First-principles data

Na2S [P63/mmc]
functional: PET-OMAD-S (machine-learned potential)
E_f: -0.99 eV atom⁻¹
measured: Na2S (cubic, Fm-3m): formation enthalpy -372 kJ/mol (298 K)

MnNiAg2 [P4/mmm], lattice fixed to that of MnNiZn2
functional: LDA
mean NN distance: 2.476 Å
⟨d⟩ from the Ag site to its 12 NNs: 2.542 Å

VAuZn2 [P4/mmm]
functional: LDA (VWN)
calculated electronic band gap: 0.00 eV

CaMnO2 [I41/amd]
functional: HSE06
calculated electronic band gap: 3.79 eV

HfSiC2 [R3m]
functional: GW (G0W0@PBE)
calculated electronic band gap: 1.63 eV

Mg2Sn2As3 [R3m]
functional: RPBE
calculated electronic band gap: 0.00 eV

Sc2ZnO4 spinel
functional: rigid-ion Morse (force field)
atomic volume: 11.8 Å3/atom

BiAsO4 [I-4], under 0.5 GPa
functional: HSE06
calculated electronic band gap: 4.61 eV

AuAlTeSe [Pmm2]
functional: optB88-vdW
E_f: -0.28 eV atom⁻¹

GeSi2C2 [R3m]
functional: TPSS
remark: doubtful: it includes the strain energy of another functional's geometry
E_f: 0.57 eV atom⁻¹

HfO2 [P42/nmc]
functional: PBEsol
atomic volume: 10.9 Å3/atom
measured: HfO2 (P21/c): volume 11.53 Å³/atom (diffraction)

rock-salt CrN [Fm-3m]
functional: PET-OMat-S (machine-learned potential)
remark: not the ground state
longitudinal acoustic velocity (polycrystalline average): 7.828 km/s
speed of sound (shear waves, polycrystal): 4.672 km/s
Debye temperature derived from elastic moduli: 745.9 K

FePd3B4 [Pm]
functional: PBEsol
density of electronic states g(E) within roughly 0.2 eV on either side of the Fermi level: 0.387 states/eV per atom
spin polarisation of the electronic states near the Fermi level: -12.62 %
highest spin moment of any atom: 1.040 Bohr magnetons

In6SbAs2P3 [P31m], -2% isotropic strain within the (0001) plane
functional: PBE
atomic volume: 28.2 Å3/atom

Ga2SeS [P3m1], uniaxially strained by +2% along [11-20], zero transverse strain
functional: PBE+D3(BJ)
direction-averaged hole mass m_h (harmonic mean): 0.278 m_0
E_strain: 2.458 meV per atom
longitudinal stress in uniaxial tension (+) or compression (−): 1.892 GPa

HfMoN2 [P-3m1], -2% biaxial strain in the (10-10) plane
functional: PBE
remark: doubtful
mean magnitude of the group velocity on the Fermi surface: 3.340 10⁵ m/s

InGaN2 [P-4m2], +1.8% [110]/[001] shear strain
functional: PBE
remark: without LO-TO splitting
highest optical phonon frequency at Γ: 588 cm-1

KHgBr3 [R-3c]
functional: PBE+D4
remark: doubtful: the gap is so narrow that the bands may be inverted
electron band mass: 0.38 m_0

HfTaN2 [C2]
functional: PBEsol
density of electronic states g(E) within roughly 0.4 eV on either side of the Fermi level: 0.320 states/eV per atom

FeNiB2 [Pmc21], -2.25% axial strain in the [100] direction
functional: PBE
distance from Ni to its farthest first-shell neighbor: 2.160 Å
average strain perpendicular to the loading direction: 0.834 %

Sr2SnTiO6 [I4/m]
functional: PBEsol
lattice constant a: 5.585 Å
unit-cell parameter c: 8.030 Å
volumetric mass density: 5.806 g/cm3
mean NN distance: 2.092 Å

Cd4SSeTe2 [Pm]
functional: PET-OMAD-S (machine-learned potential)
modulus of rigidity (Hill average): 14.10 GPa
aggregate Young's modulus Y (VRH): 38.40 GPa
ν_H: 0.361
longitudinal acoustic velocity (polycrystalline average): 3.402 km/s
speed of sound (shear waves, polycrystal): 1.585 km/s
Debye temperature derived from elastic moduli: 170.7 K

BaTiO3 [Amm2], +4.5% uniaxial strain along [100]
functional: PBE
electron band mass: 0.92 m_0
measured: BaTiO3 (P4mm): electron mass 6.5 m_e (n-type)

InGa2P2As [Imm2], +2.4% axial strain in the [100] direction
functional: HSE06@PBE
calculated electronic band gap: 1.49 eV

Ti2IrPdSi4 [Pm], -3% isotropic strain within the (001) plane
functional: r2SCAN
density of electronic states g(E) within roughly 0.2 eV on either side of the Fermi level: 0.550 states/eV per atom
E_strain: 9.025 meV per atom
average of the two in-plane principal stresses (tension taken as positive): -2.999 GPa

CuHFCl [R3m]
functional: PBE+D3(BJ)
electron band mass: 0.37 m_0

ZrNb2MoN4 [P3m1]
functional: PET-OMat-S (machine-learned potential)
remark: without LO-TO splitting
highest optical phonon frequency at Γ: 523 cm-1

Sr2ZrHfO6 [Amm2], under 2 GPa
functional: GW (G0W0@PBE)
calculated minimum vertical band gap: 5.504 eV

AlBN2 [R3m], +1% isotropic strain within the (0001) plane
functional: LDA
atomic volume: 8.2 Å3/atom

hcp Ir [P63/mmc], +1% biaxial strain in the (0001) plane
functional: LDA
density of electronic states g(E) within roughly 0.2 eV on either side of the Fermi level: 1.159 states/eV per atom
average of the two in-plane principal stresses (tension taken as positive): 6.791 GPa

AuFeV2O8 [P21/m]
functional: PBE+U
magnetic moment: 0.00 μB per atom

ZrMoCSi [R3m]
functional: PBEsol
density of electronic states g(E) within roughly 0.2 eV on either side of the Fermi level: 0.435 states/eV per atom
mean magnitude of the group velocity on the Fermi surface: 3.257 10⁵ m/s